First-principles data

crystal	space group	case	theory	remark	result	expt.
Rb₂HgAcF₈	P1̄	-	DFT-r2SCAN	-	field gradient Vzz (Hg) 14.7 ×10²¹ V/m²; field gradient's asymmetry (Hg) 1	-
delafossite-type copper tantalum nitride	-	-	GW (G0W0 from r²SCAN)	-	computed least direct gap 1.49 eV; computed band gap with spin-orbit coupling 1.15 eV; computed least direct gap with spin-orbit coupling 1.47 eV	optical gap = 1.5 eV (powder, diffuse reflectance)
ordered Hf₀.₅Zr₀.₅O₂	P2₁	substitutional nitrogen impurity at the oxygen site (N_O), 2a position with (x, y, z) = (0.43, 0.14, 0.37)	r²SCAN with HSE06 band edges	further charges may be stable	transition level above valence band (+2/0) 1.67 eV; transition level below conduction band (+2/0) 4.03 eV	-
Y4IrSe2	Cmcm	193Ir Mössbauer spectrum	r²SCAN+rVV10	-	isomer shift against Ir metal (Ir) 2.17 mm/s; quadrupole splitting (Ir) -5.09 mm/s; field gradient Vzz (Ir) -31.2 ×10²¹ V/m²; field gradient's asymmetry (Ir) 0.60	-
Ba2CaWN4	Fddd	at 300 K	DFT-r2SCAN	-	frequency below which heat is carried (50%) 55 cm-1	-
6H silicon carbide (0001)B/MgPSe₃ (0001) heterojunction	-	-	r²SCAN+rVV10 with HSE06 band edges	-	valence offset (film less substrate) 1.25 eV; conduction offset (film less substrate) 1.17 eV	-
minrecordite CaZn(CO₃)₂	-	substitutional aluminum impurity at the zinc site (Al_Zn), optimal growth conditions for forming the defect	r²SCAN with HSE06 band edges	further charges may be stable	formation energy with Fermi level in mid gap 0.41 eV	-
MnIn(BF4)2	P-3m1	-	r²SCAN with spin–orbit coupling	-	magnetic anisotropy constant -0.31 MJ/m³; magnetic anisotropy energy -0.37 meV per magnetic atom	-
Sr₂PaO₄	Pbam	-	r²SCAN shifted to the HSE06 gap	-	refractive index at 589 nm 1.54	-
Ni2IrGe	P4/mmm	-	r²SCAN with spin–orbit coupling	-	bound on the energy product 9 kJ/m³	-
Sn3SeS3	P21/m	-	r²SCAN with spin–orbit coupling	The undoped crystal's own electrons and holes change the coefficient by 10 μV/K or more up to 10¹⁹ per cm³ at 300 K, up to 10²⁰ at 600 K and up to 10²⁰ at 900 K, and the second set's often at heavier doping and lower temperature too. Those values, of which some even have their sign reversed, hang on the overlap, and on giving electrons and holes the same relaxation time. r2SCAN can close a real gap. HSE06 gives these bands a gap of 0.20 eV	undoped Seebeck coefficient (second, 300 K) 15 μV/K	-
Sr₂BiGaO₆	I4/m	valence-band holes	HSE06 with spin–orbit coupling	-	highest power factor over relaxation time (300 K) 35 ×10¹⁰ W/(m K² s); highest power factor over relaxation time (600 K) 60 ×10¹⁰ W/(m K² s); highest power factor over relaxation time (900 K) 67 ×10¹⁰ W/(m K² s)	-